Simulation summary

defect stannite zinc selenogallate, neutral interstitial gallium ($\mathrm{Ga_{i}}$), supercell size: 35 atoms by HSE06 => calculated widest gap near the Fermi level 1.227 eV, calculated gap between filled and empty levels 0.000 eV [measured: undoped ZnGa2Se4 (defective stannite, I-42m): band gap = 2.32 eV (single crystal, 298 K, optical absorption)]